Within MS2, a neutral Ge vacancy in Si7Ge in Cm (32-atom cell, Si-rich) (remark: doubtful: it includes the strain energy of another functional's geometry) is found to have a defect formation energy of 3.6 eV. Within PET-MAD-S 1.6 (machine-learned potential), a (010)-oriented orthorhombic HfTaNbC3 surface in Imm2 (d_slab = 4.5 Å) is found to have a surface energy of 1.9 J/m². a (100)-oriented monoclinic InAlO3 surface in C2/m (d_slab = 12.6 Å) was studied in GGA-PBE, where its ionization potential equals 6.7 eV. pyrite iridium diselenide was studied in LDA, where its density of states within about 0.4 eV of the Fermi level equals 0.697 states/eV per atom. trigonal Ge2ScGaTe5 in P3m1 was studied in GGA-PBE (remark: doubtful: it includes the strain energy of another functional's geometry), where its energy of formation equals -0.4 eV per atom. Within GGA-PBE, tetragonal GaAlSb2 in P-4m2 is found to have a volume of 30 Å³ per atom. a (100)-oriented tetragonal Mg5S3Te2 surface in I-4m2 (d_slab = 4.3 Å) was studied in SevenNet-l3i5 (machine-learned potential), where its surface energy equals 0.3 J/m². Within LDA, a sheet of rhombohedral GaTe (gallium telluride) in R3m (layer count 3) (remark: doubtful) is found to have an electron affinity of 4.3 eV. Experimentally, MoO3 (Pnma) has an electron affinity of 6.4 eV. A sheet of alpha-molybdenum trioxide in Pnma (1L) was studied in optB88-vdW, where its electron affinity equals 7.0 eV. The Si_Ga defect (site 3 of 3) in monoclinic Ga3AlO6 in Cm (substitution level 1/9) was studied in GGA-PBEsol, where its substitution energy equals -0.5 eV. Within MACE-MPA-0 (machine-learned potential), rhombohedral K4SeTe in R-3m is found to have an energy of formation of -1.1 eV per atom. Within GGA-PBE, Nb2WCrN2 in P4mm is found to have an elastic constant C33 of 510.6 GPa, an elastic constant C44 of 131.1 GPa, a Poisson's ratio (Hill average) of 0.261, a longitudinal speed of sound in a polycrystal of 7.026 km/s, a transverse speed of sound in a polycrystal of 3.995 km/s and an elastic Debye temperature of 579.1 K. orthorhombic Ga8PN5As2 in Imm2 was studied in MACE-MPA-0 (machine-learned potential), where its bulk modulus equals 74 GPa. Within HSE, a (11-20)-oriented trigonal MgZnO2 surface in P3m1 (d_slab = 4.9 Å) is found to have an electron affinity of 3.0 eV. Cd substituting for Sb (site 2 of 2) in beta-Sb2Te3 in C2/m (1 in 12) was studied in r²SCAN+D3(BJ) (remark: doubtful: it includes the strain energy of another functional's geometry), where its substitution energy equals -0.7 eV. Experimentally, ZnS (zincblende, F-43m) has an electron affinity of 3.9 eV. a (10-10)-oriented wurtzite zinc sulfide surface in P63mc (d_slab = 16.4 Å) was studied in PBE+D3, where its electron affinity equals 3.6 eV. Within rev-vdW-DF2, monoclinic MnPS3 (manganese phosphorus trisulfide) in C2/m (remark: not the ground state) is found to have a mean spacing of the layers of 6.394 Å. Within GGA-PBE, InAl3 in Pmmm is found to have a density of states within about 0.2 eV of the Fermi level of 0.418 states/eV per atom. Experiment gives Sn (phase not stated) a mean surface energy of 0.68 J/m² (at melting point). Within LDA, the (110) surface of Sn in Fm-3m (3.4 Å film) is found to have a surface energy of 0.6 J/m². CoNiGeSi in Pmc21 was studied in SevenNet-l3i5 (machine-learned potential) (remark: doubtful: it relaxed to a cell whose proportions differ from the given one's by over 8%), where its bulk modulus equals 152 GPa. Within GGA-PBE, the (0001) surface of hexagonal Mn3Ga in P63/mmc (6.3 Å film) (remark: not the ground state; doubtful) is found to have a work function of 4.5 eV. Mn substituting for Ni in YNi2B2C in I4/mmm (25% Mn) was studied in MS2, where its density of states within about 0.4 eV of the Fermi level equals 0.372 states/eV per atom, its spin polarisation near the Fermi level equals -24.88 %, its net spin moment of the cell equals 1.472 μB and its largest spin moment on one atom equals 1.789 μB. trigonal Sr3In6PbAs5 in P31m (closely spaced dopants) was studied in SCAN (remark: doubtful: it includes the strain energy of another functional's geometry), where its interaction energy of the pair (negative for attraction) equals -0.061 eV. Within revPBE, a (110) film of Fe3Ga (~8 Å thick) is found to have a calculated band gap of 0.0 eV. Within GGA-PBE, the Mn_Ni defect in hexagonal Ru3Ni in P-6m2 (1-in-9 doping, with +1% equibiaxial strain parallel to (0001)) is found to have a lattice constant a of 2.724 Å, a lattice constant c of 8.356 Å, a mean distance from the doped site to its 12 nearest neighbours of 2.667 Å and a change in volume per atom of 0.264 %. orthorhombic PtAgCu2 in Pmm2 was studied in LDA, where its density of states within about 0.4 eV of the Fermi level equals 0.414 states/eV per atom. Within r²SCAN+rVV10, a (100)-oriented orthorhombic SiGe surface in Iba2 (13.5 Å film with H-terminated surfaces) (remark: doubtful: it includes the strain energy of another functional's geometry) is found to have a surface energy relative to the bulk and H2 molecules of 0.280 J/m². Experiment gives SnSe (orthorhombic (GeS-type, Pnma)) an electron affinity of 4.03 eV ((100) face, photoemission plus optical absorption). a (001)-oriented rock-salt tin selenide surface in Fm-3m (d_slab = 6.0 Å) was studied in RPBE, where its electron affinity equals 3.3 eV. As measured, CrNiAs (P-62m) has an ordered moment of 1.25 μB (powder, for Cr, neutron diffraction). hexagonal CrNiAs in P-62m was studied in r²SCAN, where its density of states within about 0.4 eV of the Fermi level equals 0.342 states/eV per atom, its spin polarisation near the Fermi level equals 26.15 % and its largest spin moment on one atom equals 3.178 μB. CSi7 in Cm was studied in r²SCAN, where its energy of formation equals 0.1 eV per atom. Fe8Co4Ni3Pd in Pmm2 was studied in GGA-PBEsol, where its density of states within about 0.4 eV of the Fermi level equals 1.175 states/eV per atom, its spin polarisation near the Fermi level equals -22.62 % and its largest spin moment on one atom equals 2.599 μB. Within LDA, Se substituting for S in CuS2 in Pa-3 (1 in 16) is found to have a substitution energy of 0.4 eV.